monoclinic As2Cl2F6 [P21/m, monoclinic] by r²SCAN+D4 -> net magnetization 0.00 μB/atom
orthorhombic intermetallic ZrIr [Cmcm, orthorhombic] by DFT (PBE) -> atomic volume 18.5 Å³/atom [experimental value: ZrIr (Pm-3m): volume 18.26 Å³/atom (diffraction)]
orthorhombic calcium cadmium fluoride CaCd2F6 [Immm, orthorhombic] by r2SCAN meta-GGA -> atomic volume 13.2 Å³/atom
cubic Sr3AsCl3 [Pm-3m, cubic] by derived from G₀W₀@HSE06 -> band gap increase from HSE06 to G0W0 1.26 eV